Calculated properties

We ran r²SCAN+SOC on CsCl-type CoTi (under +4.5% shear between [001] and [110]) and found that its total magnetic moment per atom is 0.4 μ_B/atom.

We ran r2SCAN on CoZn3N (P4/mmm, No. 123) and found that its total magnetic moment per atom is 0.2 μ_B/atom.

We ran HSE03 on Ni2SmP2 (Fmmm, No. 69) (+3% (001) biaxial strain) and found that its total magnetic moment per atom is 0.0 μ_B/atom.

When MnPdLaGe2 (I-4m2, No. 119) (+1% (110) biaxial strain) is calculated with HSE06, the total magnetic moment per atom is 0.9 μ_B/atom.

We ran r²SCAN+rVV10 on Fe7Al2 (P-3m1) (+3.6% biaxial strain in the (0001) plane, other dimensions held) and found that its total magnetic moment per atom is 2.0 μ_B/atom.

When Ga2NiRh3 (P-3m1, No. 164) is calculated with rVV10, the total magnetic moment per atom is 0.2 μ_B/atom.

When DyMn2Si2 (I4/mmm) is measured, the saturation moment per atom is 1.31 μB (ThCr2Si2 type, powder, 4.2 K, at 20 kOe, Faraday method). We ran PBEsol on DyMn2Si2 (I4/mmm) and found that its total magnetic moment per atom is 1.6 μ_B/atom.

When Pt2MnMg (Pmmm, No. 47) ([110] axis strained uniaxially by +0.75%) is calculated with PBEsol, the total magnetic moment per atom is 0.0 μ_B/atom.

Experimentally, unstrained Co2FeGe (Fm-3m) has a saturation moment per atom of 1.39 μB (at 4.2 or 5 K). When L21 Co2FeGe ([110] axis strained uniaxially by +2.4%) is calculated with HSE06, the total magnetic moment per atom is 1.5 μ_B/atom.

When CuY2Mg (P4mm, No. 99) (with the lattice vectors of MgY2Ag) is calculated with PBEsol (remark: doubtful: two programs disagree under PBEsol), the total magnetic moment per atom is 0.2 μ_B/atom.

We ran LDA on Al2TiMg5 (C222, No. 21) and found that its total magnetic moment per atom is 0.0 μ_B/atom.

We ran PBEsol on SnCrO2 (P6_3/mmc, No. 194) and found that its total magnetic moment per atom is 0.7 μ_B/atom.

When Ni10SnMn (C2/m, No. 12) is calculated with LDA, the total magnetic moment per atom is 0.6 μ_B/atom.

We ran PBEsol on Mn2FeIn (F-43m) (remark: not the ground state) and found that its total magnetic moment per atom is 1.8 μ_B/atom.

When SnMnSr (P4/nmm, No. 129) is calculated with PBEsol (remark: not the ground state), the total magnetic moment per atom is 1.3 μ_B/atom.

We ran TASK on SnMnLi2Se4 (I-4, No. 82) (+3% (001) biaxial strain, out-of-plane dimension fixed) and found that its total magnetic moment per atom is 0.0 μ_B/atom.

We ran HSE03 on CeTeCl (P4/nmm, No. 129) and found that its total magnetic moment per atom is 0.3 μ_B/atom.

In the lab, unstrained TiNiO3 (R-3) shows a saturation moment per atom of 0.446 μB (in a saturating field, 1.5 K, pulsed-field magnetisation). We ran rVV10+U+SOC on ilmenite-type TiNiO3 ([0001] axis strained uniaxially by -1%) (remark: not the ground state) and found that its total magnetic moment per atom is 0.4 μ_B/atom.

When OsTi2 (P-3m1, No. 164) is calculated with LDA, the total magnetic moment per atom is 0.0 μ_B/atom.

When IrMn7 (I4/mmm, No. 139) is calculated with AM05, the total magnetic moment per atom is 2.5 μ_B/atom.

We ran LDA on MnAgO2 (C2/m, No. 12) (-1% (100) biaxial strain) (remark: not the ground state) and found that its total magnetic moment per atom is 1.0 μ_B/atom.

We ran PBEsol on RhIrMnW (I-4m2, No. 119) (remark: not the ground state) and found that its total magnetic moment per atom is 0.4 μ_B/atom.

We ran r2SCAN on Mn4Fe (I4/m, No. 87) (at a pressure of 4 GPa) and found that its total magnetic moment per atom is 0.0 μ_B/atom.

We ran MS-PBEl on GaZnCoAg (F-43m, No. 216) and found that its total magnetic moment per atom is 0.4 μ_B/atom.